Benchmark for Sr2Mn3(HPO4)2(PO4)2 (P21/c)

Volume: expt.: 12.03 Å³/atom (296 K, diffraction) | calculated: r2SCAN+U 12.05 Å³/atom